Formula & Space group & System & Method & Remark & Result & measured \\
\hline
TiPtNiZn & I-4m2 & -2.25% uniaxial strain parallel to [100] & PBEsol & - & Fermi-surface average of v_F 1.559 10⁵ m/s; elastic strain energy 1.457 meV/atom; longitudinal stress in uniaxial tension (+) or compression (−) -1.607 GPa & - \\
YScIn2N4 & R-3m & - & r2SCAN & - & lowest optical-branch frequency at the BZ center (negative for an imaginary mode) 87.24 cm^-1; average lattice thermal conductivity at 300 K 9.585 W/m·K; phonon thermal conductivity perpendicular to the c-axis at 300 K 10.93 W/m·K; c-axis phonon thermal conductivity κ_ph at T = 300 K 6.898 W/m·K; orientation-averaged phonon thermal conductivity at 300 K for isotopically pure material 9.594 W/m·K & - \\
CaBiO2Cl & Cmcm & - & r2SCAN+rVV10 & doubtful: it includes the strain energy of another functional's geometry & ΔH_f -2.29 eV per atom & - \\
Si2CGe & I-42d & -1.5% biaxial strain in the (001) plane & HSE06 & - & calculated energy gap 1.29 eV & - \\
BaAg2GaSn & Imm2 & - & LDA & doubtful: it includes the strain energy of another functional's geometry & ΔH_f -0.35 eV per atom & - \\
Al2Ge & P6_3/mmc & - & r2SCAN & - & DOS near E_F (about ±0.2 eV) 0.177 states/eV per atom & - \\
Ni3Sn & P63/mmc & - & r2SCAN & - & ρ_ab (phonon-limited, 300 K) 17.21 μΩ-cm; phonon-limited electrical resistivity ρ_c at 300 K 7.023 μΩ-cm; dimensionless electron–phonon coupling λ_el-ph 0.161; electronic mean free path at T = 300 K 12.26 nm & resistivity 6.5 μΩ cm (single crystal, 300 K, resistivity with current along c) \\
TiCuGaAl & Pmmm & - & HSE06 & - & DOS near E_F (about ±0.2 eV) 0.315 states/eV per atom; Fermi-surface average of v_F 6.181 10⁵ m/s; shear modulus (VRH average) 77.43 GPa; VRH Young's modulus 192.3 GPa; Poisson's ratio from the Hill-averaged bulk and shear moduli 0.242; aggregate compressional wave velocity V_P 6.175 km s⁻¹ & - \\
Nb3MoCo2 & Fmm2 & - & PET-OMat-S (machine-learned potential) & - & lowest optical-branch frequency at the BZ center (negative for an imaginary mode) 128.0 cm^-1 & - \\
Y4Se3STe2 & C2 & - & SevenNet-l3i5 (machine-learned potential) & - & B_0 37 GPa & - \\
Ca2SrCl6 & P-62m & - & HSE06 & without LO-TO splitting & maximum zone-center phonon frequency (no LO-TO splitting) 241 cm^-1 & - \\
HfTi3Zn4 & I4/mmm & - & MACE-MPA-0 (machine-learned potential) & - & ΔH_f -0.18 eV per atom & - \\
AlLaPt & P4/nmm & - & r2SCAN+SOC & - & atomic volume 22.1 A^3/atom & - \\
NbTa2Mo & F-43m & - & r2SCAN & - & ρ(300 K) 11.2 μΩ-cm & - \\
Al4Se3S2 & C2/m & - & PBEsol & - & atomic volume 19.3 A^3/atom & - \\
Mg2AuCu3 & R-3m & - & PBEsol & - & product of resistivity and electron mean free path in the ab plane 9.174 10⁻¹⁶ Ω m²; ρλ product along [001] 9.290 10⁻¹⁶ Ω m²; Poisson's ratio from the Hill-averaged bulk and shear moduli 0.330; aggregate compressional wave velocity V_P 4.546 km s⁻¹; S-wave velocity of the polycrystalline material 2.292 km s⁻¹; Debye temperature from elastic constants 310.1 K & - \\